DFT (r2SCAN) gives ZnAuAgCu (I-4m2, tetragonal) (remark: metallic, and in good metals electrons carry most of the heat) a bulk/shear modulus ratio of 5.10, a speed of longitudinal sound waves of 3.71 km s⁻¹, a vt of 1.46 km s⁻¹, an average sound speed v_avg of 1.66 km s⁻¹, a characteristic Debye temperature Θ of 200 K and a κph,min of 0.61 W/(m K).
r²SCAN+rVV10 predicts that Y5BiSe4 (C2/m) (remark: metallic, and in good metals electrons carry most of the heat) has a bulk/shear modulus ratio of 2.05, a speed of longitudinal sound waves of 4.51 km s⁻¹, a vt of 2.45 km s⁻¹, an average sound speed v_avg of 2.74 km s⁻¹, a characteristic Debye temperature Θ of 278 K and a κph,min of 0.61 W/(m K).
DFT (r2SCAN) predicts that Al5Pd4Y2 (Fmmm, orthorhombic) (remark: metallic, and in good metals electrons carry most of the heat) has a bulk/shear modulus ratio of 1.89, a speed of longitudinal sound waves of 5.65 km s⁻¹, a vt of 3.15 km s⁻¹, an average sound speed v_avg of 3.50 km s⁻¹, a characteristic Debye temperature Θ of 396 K and a κph,min of 0.96 W/(m K).
r²SCAN+rVV10 gives C28H22N4O2 (P-1) a bulk/shear modulus ratio of 2.65, a speed of longitudinal sound waves of 3.74 km s⁻¹, a vt of 1.88 km s⁻¹, an average sound speed v_avg of 2.11 km s⁻¹, a characteristic Debye temperature Θ of 296 K and a κph,min of 0.93 W/(m K).
r²SCAN+rVV10 predicts that Tm2BaS4 (Pnma, orthorhombic) has a bulk/shear modulus ratio of 1.82, a speed of longitudinal sound waves of 4.59 km s⁻¹, a vt of 2.58 km s⁻¹, an average sound speed v_avg of 2.87 km s⁻¹, a characteristic Debye temperature Θ of 294 K and a κph,min of 0.64 W/(m K).
r²SCAN+U predicts that NiP2O7 (R-3, rhombohedral) has a bulk/shear modulus ratio of 1.39, a speed of longitudinal sound waves of 7.32 km s⁻¹, a vt of 4.44 km s⁻¹, an average sound speed v_avg of 4.90 km s⁻¹, a characteristic Debye temperature Θ of 645 K and a κph,min of 1.8 W/(m K).
DFT (r2SCAN) gives PtIrLa4 (C2/m, monoclinic) (remark: metallic, and in good metals electrons carry most of the heat) a bulk/shear modulus ratio of 3.18, a speed of longitudinal sound waves of 2.58 km s⁻¹, a vt of 1.21 km s⁻¹, an average sound speed v_avg of 1.37 km s⁻¹, a characteristic Debye temperature Θ of 128 K and a κph,min of 0.28 W/(m K).
r²SCAN+rVV10 gives BiBaAs (P2_1/m, monoclinic) (remark: metallic, and in good metals electrons carry most of the heat) a bulk/shear modulus ratio of 1.93, a speed of longitudinal sound waves of 2.92 km s⁻¹, a vt of 1.62 km s⁻¹, an average sound speed v_avg of 1.80 km s⁻¹, a characteristic Debye temperature Θ of 166 K and a κph,min of 0.33 W/(m K).
r²SCAN+rVV10 predicts that In4AsSe3 (I4/mmm, tetragonal) (remark: metallic, and in good metals electrons carry most of the heat) has a bulk/shear modulus ratio of 2.36, a speed of longitudinal sound waves of 3.93 km s⁻¹, a vt of 2.04 km s⁻¹, an average sound speed v_avg of 2.29 km s⁻¹, a characteristic Debye temperature Θ of 236 K and a κph,min of 0.54 W/(m K).
DFT (r2SCAN) gives In2NiSc (Cmcm, orthorhombic) (remark: metallic, and in good metals electrons carry most of the heat) a bulk/shear modulus ratio of 2.19, a speed of longitudinal sound waves of 4.64 km s⁻¹, a vt of 2.47 km s⁻¹, an average sound speed v_avg of 2.76 km s⁻¹, a characteristic Debye temperature Θ of 308 K and a κph,min of 0.75 W/(m K).
DFT (r2SCAN) gives InLiSi2O6 pyroxene a bulk/shear modulus ratio of 1.82, a speed of longitudinal sound waves of 6.97 km s⁻¹, a vt of 3.92 km s⁻¹, an average sound speed v_avg of 4.36 km s⁻¹, a characteristic Debye temperature Θ of 580 K and a κph,min of 1.6 W/(m K).
DFT (r2SCAN) predicts that In5Se (C2/m) (remark: metallic, and in good metals electrons carry most of the heat) has a bulk/shear modulus ratio of 2.48, a speed of longitudinal sound waves of 2.78 km s⁻¹, a vt of 1.42 km s⁻¹, an average sound speed v_avg of 1.59 km s⁻¹, a characteristic Debye temperature Θ of 157 K and a κph,min of 0.34 W/(m K).
DFT (r2SCAN) predicts that EuHP4O12 (P-1, triclinic) has a bulk/shear modulus ratio of 1.07, a speed of longitudinal sound waves of 4.70 km s⁻¹, a vt of 3.04 km s⁻¹, an average sound speed v_avg of 3.33 km s⁻¹, a characteristic Debye temperature Θ of 424 K and a κph,min of 1.1 W/(m K).
DFT (r2SCAN) gives half-Heusler PtHoSb a bulk/shear modulus ratio of 2.03, a speed of longitudinal sound waves of 4.03 km s⁻¹, a vt of 2.20 km s⁻¹, an average sound speed v_avg of 2.45 km s⁻¹, a characteristic Debye temperature Θ of 255 K and a κph,min of 0.57 W/(m K).
DFT (r2SCAN) predicts that CuIr2Mg (C2/m, monoclinic) (remark: metallic, and in good metals electrons carry most of the heat) has a bulk/shear modulus ratio of 2.61, a speed of longitudinal sound waves of 4.63 km s⁻¹, a vt of 2.33 km s⁻¹, an average sound speed v_avg of 2.62 km s⁻¹, a characteristic Debye temperature Θ of 323 K and a κph,min of 0.89 W/(m K).
r²SCAN+U predicts that ErCrO3 (Pnma) has a bulk/shear modulus ratio of 1.97, a speed of longitudinal sound waves of 6.59 km s⁻¹, a vt of 3.63 km s⁻¹, an average sound speed v_avg of 4.04 km s⁻¹, a characteristic Debye temperature Θ of 546 K and a κph,min of 1.6 W/(m K).
DFT (r2SCAN) predicts that SnAuYb (Imm2, orthorhombic) (remark: metallic, and in good metals electrons carry most of the heat) has a bulk/shear modulus ratio of 1.94, a speed of longitudinal sound waves of 3.25 km s⁻¹, a vt of 1.80 km s⁻¹, an average sound speed v_avg of 2.00 km s⁻¹, a characteristic Debye temperature Θ of 208 K and a κph,min of 0.47 W/(m K).
In experiments on CoTe2 (Pnnm), the Debye temperature is 273.1 K (orthorhombic marcasite, single crystal, calorimetric, heat capacity). DFT (r2SCAN) predicts that mattagamite (cobalt ditelluride) (remark: metallic, and in good metals electrons carry most of the heat) has a bulk/shear modulus ratio of 1.67, a speed of longitudinal sound waves of 4.17 km s⁻¹, a vt of 2.41 km s⁻¹, an average sound speed v_avg of 2.67 km s⁻¹, a characteristic Debye temperature Θ of 282 K and a κph,min of 0.63 W/(m K).
DFT (r2SCAN) gives BaScCo4P4 (P4/mmm) (remark: metallic, and in good metals electrons carry most of the heat) a bulk/shear modulus ratio of 1.56, a speed of longitudinal sound waves of 5.89 km s⁻¹, a vt of 3.46 km s⁻¹, an average sound speed v_avg of 3.84 km s⁻¹, a characteristic Debye temperature Θ of 461 K and a κph,min of 1.2 W/(m K).
DFT (r2SCAN) predicts that HfCu2Sr2S5 (C2/m, monoclinic) has a bulk/shear modulus ratio of 1.85, a speed of longitudinal sound waves of 4.58 km s⁻¹, a vt of 2.57 km s⁻¹, an average sound speed v_avg of 2.86 km s⁻¹, a characteristic Debye temperature Θ of 310 K and a κph,min of 0.72 W/(m K).
r²SCAN+rVV10 gives K2SnAs2Se6 (P-3) a bulk/shear modulus ratio of 1.98, a speed of longitudinal sound waves of 3.37 km s⁻¹, a vt of 1.85 km s⁻¹, an average sound speed v_avg of 2.06 km s⁻¹, a characteristic Debye temperature Θ of 201 K and a κph,min of 0.42 W/(m K).
DFT (r2SCAN) predicts that Ni2Mn3 (P4/mmm, tetragonal) (remark: metallic, and in good metals electrons carry most of the heat) has a bulk/shear modulus ratio of 1.56, a speed of longitudinal sound waves of 5.70 km s⁻¹, a vt of 3.35 km s⁻¹, an average sound speed v_avg of 3.71 km s⁻¹, a characteristic Debye temperature Θ of 472 K and a κph,min of 1.3 W/(m K).
DFT (r2SCAN) predicts that Al4FeY (Pmma, orthorhombic) (remark: metallic, and in good metals electrons carry most of the heat) has a bulk/shear modulus ratio of 1.35, a speed of longitudinal sound waves of 6.72 km s⁻¹, a vt of 4.10 km s⁻¹, an average sound speed v_avg of 4.53 km s⁻¹, a characteristic Debye temperature Θ of 523 K and a κph,min of 1.2 W/(m K).
DFT (r2SCAN) predicts that Al3Ga8La3 (Immm, orthorhombic) (remark: metallic, and in good metals electrons carry most of the heat) has a bulk/shear modulus ratio of 1.58, a speed of longitudinal sound waves of 4.69 km s⁻¹, a vt of 2.75 km s⁻¹, an average sound speed v_avg of 3.05 km s⁻¹, a characteristic Debye temperature Θ of 333 K and a κph,min of 0.76 W/(m K).
r²SCAN+rVV10 predicts that In2ZnTeS3 (P2/m, monoclinic) has a bulk/shear modulus ratio of 2.05, a speed of longitudinal sound waves of 3.55 km s⁻¹, a vt of 1.93 km s⁻¹, an average sound speed v_avg of 2.15 km s⁻¹, a characteristic Debye temperature Θ of 218 K and a κph,min of 0.48 W/(m K).
DFT (r2SCAN) gives Ga4Pt3IrSr2 (P-4m2, tetragonal) (remark: metallic, and in good metals electrons carry most of the heat) a bulk/shear modulus ratio of 2.95, a speed of longitudinal sound waves of 3.94 km s⁻¹, a vt of 1.90 km s⁻¹, an average sound speed v_avg of 2.14 km s⁻¹, a characteristic Debye temperature Θ of 237 K and a κph,min of 0.60 W/(m K).
DFT (r2SCAN) predicts that MgCa2SrF8 (P2/m, monoclinic) has a bulk/shear modulus ratio of 2.48, a speed of longitudinal sound waves of 6.00 km s⁻¹, a vt of 3.07 km s⁻¹, an average sound speed v_avg of 3.44 km s⁻¹, a characteristic Debye temperature Θ of 433 K and a κph,min of 1.2 W/(m K).
DFT (r2SCAN) gives dizinc pyrophosphate (P-1, triclinic) a bulk/shear modulus ratio of 1.98, a speed of longitudinal sound waves of 6.08 km s⁻¹, a vt of 3.34 km s⁻¹, an average sound speed v_avg of 3.72 km s⁻¹, a characteristic Debye temperature Θ of 498 K and a κph,min of 1.4 W/(m K).
DFT (r2SCAN) predicts that Ga9MgSc2 (P4/mmm, tetragonal) (remark: metallic, and in good metals electrons carry most of the heat) has a bulk/shear modulus ratio of 3.25, a speed of longitudinal sound waves of 4.17 km s⁻¹, a vt of 1.95 km s⁻¹, an average sound speed v_avg of 2.19 km s⁻¹, a characteristic Debye temperature Θ of 253 K and a κph,min of 0.67 W/(m K).
DFT (r2SCAN) gives Hf15SrO31 (P1, triclinic) a bulk/shear modulus ratio of 2.29, a speed of longitudinal sound waves of 5.72 km s⁻¹, a vt of 3.01 km s⁻¹, an average sound speed v_avg of 3.36 km s⁻¹, a characteristic Debye temperature Θ of 437 K and a κph,min of 1.2 W/(m K).
DFT (r2SCAN) predicts that InAu4MgY2 (P4/mmm, tetragonal) (remark: metallic, and in good metals electrons carry most of the heat) has a bulk/shear modulus ratio of 4.56, a speed of longitudinal sound waves of 3.36 km s⁻¹, a vt of 1.38 km s⁻¹, an average sound speed v_avg of 1.56 km s⁻¹, a characteristic Debye temperature Θ of 169 K and a κph,min of 0.45 W/(m K).
DFT (r2SCAN) gives TiAgB (R3m) (remark: metallic, and in good metals electrons carry most of the heat) a bulk/shear modulus ratio of 1.92, a speed of longitudinal sound waves of 5.78 km s⁻¹, a vt of 3.21 km s⁻¹, an average sound speed v_avg of 3.57 km s⁻¹, a characteristic Debye temperature Θ of 451 K and a κph,min of 1.2 W/(m K).